PBEsol gives tetragonal PbGaAlSe₄ (P4/nbm) (remark: without LO-TO splitting) a highest Γ-point phonon frequency of 386 cm⁻¹.
MACE-MPA-0 (machine-learned potential) gives tetragonal Nb₅Mo₃ (P4/mmm) (remark: without LO-TO splitting) a highest Γ-point phonon frequency of 238 cm⁻¹.
PBEsol predicts that hexagonal Mg₂HgO₃ (P6̄m2) (remark: without LO-TO splitting) has a highest Γ-point phonon frequency of 565 cm⁻¹.
PBEsol gives NbPtAg4 (F-43m) (remark: without LO-TO splitting) a highest Γ-point phonon frequency of 340 cm⁻¹.
MACE-MPA-0 (machine-learned potential) gives cubic ZrWMo₂ (Fm3̄m) (remark: without LO-TO splitting) a highest Γ-point phonon frequency of 212 cm⁻¹.
r2SCAN gives Ga2AlAs3 (P63mc) (remark: without LO-TO splitting) a highest Γ-point phonon frequency of 383 cm⁻¹.
Experiment gives NiSi (Pnma) a highest zone-centre phonon of 398 cm⁻¹ (film, Raman scattering at room temperature). PBEsol predicts that orthorhombic NiSi (Pmmn) (remark: without LO-TO splitting) has a highest Γ-point phonon frequency of 364 cm⁻¹.
AM05 predicts that tetragonal TlAlS₂ (I4/mcm) (remark: without LO-TO splitting) has a highest Γ-point phonon frequency of 497 cm⁻¹.
SevenNet-0+D3(BJ) (machine-learned potential) predicts that CsRbAuSb (P21/m) (remark: doubtful: it relaxed to a cell whose proportions differ from the given one's by over 8%; without LO-TO splitting) has a highest Γ-point phonon frequency of 172 cm⁻¹.
PBEsol gives Ag2NiSi (P63/mmc) (remark: without LO-TO splitting) a highest Γ-point phonon frequency of 349 cm⁻¹.
When CuSbS2 (orthorhombic chalcostibite, Pnma) is measured, the highest zone-centre phonon is 332 cm⁻¹ (film, Raman spectroscopy). HSE06 predicts that chalcostibite CuSbS₂ (Pnma) (-0.8% [010] uniaxial strain) (remark: without LO-TO splitting) has a highest Γ-point phonon frequency of 351 cm⁻¹.
HSE03 predicts that Sc2Co (I4/mcm) (remark: without LO-TO splitting) has a highest Γ-point phonon frequency of 257 cm⁻¹.
HSE06 predicts that trigonal K₆O₂S (P3̄1m) (under 1.5 GPa) (remark: without LO-TO splitting) has a highest Γ-point phonon frequency of 321 cm⁻¹.
PBEsol gives hexagonal Hf₄AlN₂Te (P6̄m2) (remark: without LO-TO splitting) a highest Γ-point phonon frequency of 512 cm⁻¹.
PET-OMat-S (machine-learned potential) predicts that tetragonal LaOsSi₃ (I4mm) (at the lattice parameters of LaFeSi₃) (remark: without LO-TO splitting) has a highest Γ-point phonon frequency of 423 cm⁻¹.
SG4 gives orthorhombic AgAlSSe (I2₁2₁2₁) (remark: without LO-TO splitting) a highest Γ-point phonon frequency of 425 cm⁻¹.
HSE06 gives trigonal CdSnTeO₆ (P312) (remark: without LO-TO splitting) a highest Γ-point phonon frequency of 708 cm⁻¹.
HSE06 gives orthorhombic CaAg₃Zn₂ (Cmmm) (remark: without LO-TO splitting) a highest Γ-point phonon frequency of 200 cm⁻¹.
r²SCAN+D4 predicts that monoclinic CsKAuSb (P2₁/m) (under 2 GPa) (remark: without LO-TO splitting) has a highest Γ-point phonon frequency of 190 cm⁻¹.
Measurements on MgV2O6 (C2/m) find a highest zone-centre phonon of 922 cm⁻¹ (monoclinic brannerite-type, powder, 300 K, Raman). r2SCAN predicts that MgV2O6 (C2/m) (remark: without LO-TO splitting) has a highest Γ-point phonon frequency of 1015 cm⁻¹.
PBEsol predicts that tetragonal Ni₅SiAs (P4/mmm) (+0.5% [001] uniaxial strain) (remark: without LO-TO splitting) has a highest Γ-point phonon frequency of 328 cm⁻¹.
PET-MAD-S 1.6 (machine-learned potential) predicts that orthorhombic In₃P₂As (Imm2) (remark: without LO-TO splitting) has a highest Γ-point phonon frequency of 319 cm⁻¹.
PBEsol predicts that orthorhombic Rb₂NaAgTiSe₄ (C222) (remark: without LO-TO splitting) has a highest Γ-point phonon frequency of 331 cm⁻¹.
PBEsol gives orthorhombic TaZrMo₂P₄ (Pmm2) (remark: without LO-TO splitting) a highest Γ-point phonon frequency of 428 cm⁻¹.
HSE06 gives tetragonal Mg₃Pt₂Au (P4/mmm) (remark: without LO-TO splitting) a highest Γ-point phonon frequency of 318 cm⁻¹.
r2SCAN gives Ba2RhPd (R3m) (remark: without LO-TO splitting) a highest Γ-point phonon frequency of 207 cm⁻¹.
MEAM (force field) predicts that L12 PtNi₃ (Pm3̄m) (+1% equibiaxial strain in (110)) (remark: without LO-TO splitting) has a highest Γ-point phonon frequency of 272 cm⁻¹.
PET-OMat-S (machine-learned potential) predicts that orthorhombic CaLaMg₄ (Immm) (remark: without LO-TO splitting) has a highest Γ-point phonon frequency of 222 cm⁻¹.
PBEsol predicts that monoclinic SnSe (P2₁/m) (under 1.5 GPa) (remark: without LO-TO splitting) has a highest Γ-point phonon frequency of 169 cm⁻¹.
r2SCAN gives tetragonal MnSi₂ (P4/mmm) (remark: without LO-TO splitting) a highest Γ-point phonon frequency of 510 cm⁻¹.
PBEsol predicts that Pd4Se (P-421c) (+3.6% uniaxial strain along [001]) (remark: without LO-TO splitting) has a highest Γ-point phonon frequency of 231 cm⁻¹.
PBEsol gives cubic ScAgZnAl (F4̄3m) (+2% equibiaxial strain in (001)) (remark: without LO-TO splitting) a highest Γ-point phonon frequency of 251 cm⁻¹.